First-principles data

r²SCAN, with independent particles predicts that Ni2PtGa (space group P4/mmm, no. 123) has a film's extinction coefficient k at 365 nm of 2.64 and a film's refractive index n at 365 nm of 1.87.
DFT (r2SCAN) gives LiAg6F12 (space group R-3, no. 148) a density of 5.54 g/cm³, an energy above competing phases of 48 meV/atom, a cohesive energy of 2.99 eV/atom and a states at Fermi level of 0.37 per eV per atom.
r²SCAN with the gap of HSE06, with independent particles gives CaHf(BO3)2 (space group R-3, no. 148) a film's extinction coefficient k at 365 nm of 0.00 and a film's refractive index n at 365 nm of 1.81.
r²SCAN+rVV10 predicts that CaZn2Sb2 (0001) (space group P-3m1, no. 164) has a surface energy of 0.48 J/m2.
hybrid DFT (HSE06) gives rock-salt lead(II) selenide (space group Fm-3m, no. 225) a magnetic moment of 0.00 μB/atom.
DFT (r2SCAN) gives MgTa2N4 (space group Cmcm, no. 63) a calculated band gap of 0.78 eV.
r²SCAN+rVV10 gives the (110) surface of Ti4CoSb2 (space group I4/mcm) a work function of 5.00 eV.
hybrid DFT (HSE06) predicts that Gd2S3-type scandium(III) oxide has a lattice thermal conductivity in its best direction at 300 K by the Boltzmann equation in HSE06 of 9.90 W/(m K).
DFT-LDA gives SrPtZn (100) (space group Pnma, no. 62) a work function of 2.52 eV.
DFT (r2SCAN) gives Ba2LaO3 (space group Immm, no. 71) a resistivity at 300 K of a square wire 8 nm wide in r2SCAN, with any correction for spin-orbit coupling of 51.1 μΩ cm, a Drude lifetime of the electrons at 300 K in r2SCAN, with any correction for spin-orbit coupling of 9.4 fs, a phonon-limited resistivity at 77 K by Ziman's formula in r2SCAN, with any correction for spin-orbit coupling of 4.50 μΩ cm, a plasma energy in r2SCAN of 3.90 eV, a rise of the phonon-limited resistivity with temperature at 300 K in r2SCAN, with any correction for spin-orbit coupling of 0.381 % per K and a ratio of the highest to the lowest resistivity by direction in r2SCAN, with any correction for spin-orbit coupling of 1.37.
derived from AMSET without the carriers' screening of phonons (r²SCAN's bands fitted to HSE06's, with spin-orbit coupling), and from the phonons' Boltzmann equation (r²SCAN) predicts that BiZnO3 (space group R3) has a peak figure of merit with holes at 600 K for the lattice scaled from 300 K of 0.156.
DFT (r2SCAN) gives Ti2Nb3Mo4 (space group P-3m1, no. 164) a bulk modulus of 193 GPa.
DFT (r2SCAN) gives Na5Pd2Tl5 (201) (space group C2/m, no. 12) a work function of 2.51 eV.
As measured, Sr2Sb (I4/mmm) has a volume of 36.29 Å³/atom (diffraction). r²SCAN+rVV10 gives Sr2Sb (space group I4/mmm) a volume of 37.1 Å³/atom.
DFT (r2SCAN) predicts that SrHg2In2 (space group I4/mmm, no. 139) has a density of 8.74 g/cm³, an energy above competing phases of -6 meV/atom and a states at Fermi level of 0.38 per eV per atom.
r²SCAN, with independent particles predicts that HfCuSiAs (space group P4/nmm, no. 129) (gap: HSE06) has a thickness for an optical density of 3 at 193 nm of 40 nm, a film's refractive index n at 193 nm of 2.00 and a film's extinction coefficient k at 193 nm of 2.65.
r²SCANh predicts that AgCd2AlS4 (space group I-42m, no. 121) has a calculated band gap of 2.46 eV.
DFT (r2SCAN) predicts that DyRh2Si2 (112) (space group P4/nmm, no. 129) has a work function of 4.28 eV.
DFT (r2SCAN) gives LaZnGa3 (101) (space group I4mm, no. 107) a surface energy of 1.12 J/m2.
rev-vdW-DF2 predicts that Hf3SiC2 (space group P6_3/mmc, no. 194) has a volume of 14.5 Å³/atom.
DFT (r2SCAN) predicts that AuScO2 (space group R-3m, no. 166) has a magnetic moment of 0.00 μB/atom.
hybrid DFT (HSE06) predicts that MgAs4 (space group P41212) has a calculated band gap of 1.45 eV.
DFT (r2SCAN) gives Be2PN3 (space group Cmc2_1, no. 36) a density of 3.23 g/cm³, an energy above competing phases of -164 meV/atom and a cohesive energy of 5.39 eV/atom.
DFT (r2SCAN) predicts that K4ThO4 (space group P-1) has a bulk modulus of 30 GPa.
DFT (r2SCAN) gives ordered Cd0.5Zn0.5Se0.5S0.5 (10-14) (space group R3m, no. 160) a surface energy of 0.60 J/m2.
DFT (r2SCAN) gives Pd4Si (space group Cmmm) a resistivity at 300 K of a square wire 8 nm wide in r2SCAN, with any correction for spin-orbit coupling of 17.3 μΩ cm, a Drude lifetime of the electrons at 300 K in r2SCAN, with any correction for spin-orbit coupling of 23.5 fs, a phonon-limited resistivity at 77 K by Ziman's formula in r2SCAN, with any correction for spin-orbit coupling of 1.18 μΩ cm, a plasma energy in r2SCAN, with any correction for spin-orbit coupling of 5.42 eV, a rise of the phonon-limited resistivity with temperature at 300 K in r2SCAN, with any correction for spin-orbit coupling of 0.362 % per K and a ratio of the highest to the lowest resistivity by direction of 1.67.
r²SCANh predicts that GaAl2Sb3 (space group Cc, no. 9) has an electronic permittivity of 10.83, a lowest optical vibration at Γ of 51 cm⁻¹ and a highest vibration at Γ, with the longitudinal shift of 331 cm⁻¹.
DFT (r2SCAN) gives AgCuVO4 (011) (space group Pnma, no. 62) a surface energy of 0.59 J/m2.
DFT (r2SCAN) predicts that calcium zirconium oxide (space group R3c, no. 161) (remark: without LO-TO splitting) has a highest zone-center phonon of 769 cm-1.
r²SCAN+rVV10 predicts that Bi2TiO5 (010) (space group Cmc2_1, no. 36) has a surface energy of 0.89 J/m2.
As measured, Ag2ZnSiS4 (monoclinic, Pc) has a band gap of 3.28 eV (direct). hybrid DFT (HSE06) predicts that kesterite Ag2ZnSiS4 has a calculated band gap of 2.83 eV.
DFT (r2SCAN) gives ordered MgTe0.75S0.25 (space group Pmm2, no. 25) a formation energy of -1.18 eV/atom.